Simulation summary

LiBeP (P63/mmc)
functional: HSE06
calculated bandgap: 0.00 eV

wurtzite ZnO (P6₃mc, No. 186), uniaxial [11-20] strain of +2%
functional: PBEsol
calculated bandgap: 0.68 eV
measured: unstrained ZnO (P63mc): band gap 3.4 eV

tetragonal LiNaRb₂Se₂ (P-4m2, No. 115)
functional: GW (G0W0@r2SCAN)
calculated bandgap: 4.08 eV

tetragonal CoMgO₂ (P4/mmm, No. 123)
functional: r2SCAN+rVV10
remark: not the ground state; doubtful: the run may have ended in a false, metastable or unconverged electronic or spin state
calculated bandgap: 0.00 eV

La3CuN3 (P4/mmm)
functional: HSE06
calculated bandgap: 0.00 eV

triclinic BiLi₂RbBr₃Cl₃ (P1, No. 1), +0.5% (100) biaxial strain
functional: evGW0@r2SCAN
calculated bandgap: 5.98 eV

orthorhombic HfSn₂SiO₈ (Cmmm, No. 65)
functional: WC
calculated bandgap: 2.03 eV

AgCu (Pmma)
functional: HSE06
calculated bandgap: 0.00 eV

NbRuPdCu (Pmmm)
functional: TM
calculated bandgap: 0.00 eV

Pb2Zn2S3Te (Pm)
functional: HSE06
calculated bandgap: 2.26 eV

cubic GaLiAg₂F₆ (Fm-3m, No. 225)
functional: DD-r2SCANH
calculated bandgap: 6.67 eV

cubic CoVSi (F-43m, No. 216), +0.8% (001) biaxial strain
functional: HSE06
calculated bandgap: 1.35 eV